With HISS, we obtain for tantalum at the silver position (Ta(Ag)) in alpha-AgAlO₂ (1 in 7) a calculated HOMO-LUMO energy gap ΔEHL of 1.306 eV and a total spin magnetic moment of the cell of 2 Bohr magnetons.

Calculations on Ge substituting for As in Ag3AsSe4 (P-43m) (1 in 4) with LDA yield an electronic DOS in a window of about ±0.4 eV centered on the Fermi energy of 0.477 states/eV per atom.

Calculations on sulfur at the nitrogen position (S(N)) (site 3 of 3) in Nb₂Mo₃N₅ (P6̄m2, hexagonal) (1 in 20) with r2SCAN yield a substitution energy of 1.2 eV.

With r2SCAN+rVV10, we obtain for Pb7S4Se3 (C2/m) a calculated largest energy gap near the Fermi level of 0.561 eV and a calculated HOMO-LUMO energy gap ΔEHL of 0.561 eV.

With HSE06, we obtain for a neutral missing molybdenum atom (v(Mo)) (15-fold site) in Mo₁₀Si₅P (C2, monoclinic) (32-atom cell, from the pure elements) (remark: doubtful: it includes the strain energy of another functional's geometry) an energy of formation of 1.6 eV.

Calculations on an isolated sheet of GaAlSeS (P3m1, trigonal) (2 layers) with r2SCAN+D3(BJ) yield a cleaving energy of 0.3 J/m2.

Calculations on Zn₃Hg₂Se₂Te₃ (Imm2, orthorhombic) with PBEsol yield a mixing enthalpy with respect to Imm2 Zn₅Se₂Te₃ and Imm2 Hg₅Se₂Te₃ of 8.973 meV/atom.

With vdW-DF-cx, we obtain for the YHf₅N₆(010) surface (C2/m, monoclinic) (4.8 Å film) a calculated electronic band gap of 0.0 eV.

With LDA, we obtain for the InAl₃BAs₅(112̄0) surface (R3m, rhombohedral) (7.9 Å film) a calculated electronic band gap of 0.9 eV.

Calculations on the In₂Ga₂As₃Sb(010) surface (Cm, monoclinic) (4.2 Å film) with HSEsol yield a calculated electronic band gap of 2.1 eV.

Calculations on a neutral Ag-on-Au antisite in AuAg2Sn (P4/mmm) (32-atom cell, from the pure elements) with r2SCAN+rVV10+SOC (remark: doubtful: it includes the strain energy of another functional's geometry) yield an energy of formation of 0.2 eV.

With HISS, we obtain for chalcopyrite MgSiP2 (I-42d) a calculated largest energy gap near the Fermi level of 2.291 eV and a calculated HOMO-LUMO energy gap ΔEHL of 2.291 eV. Experiment gives it a band gap of 2.2 eV.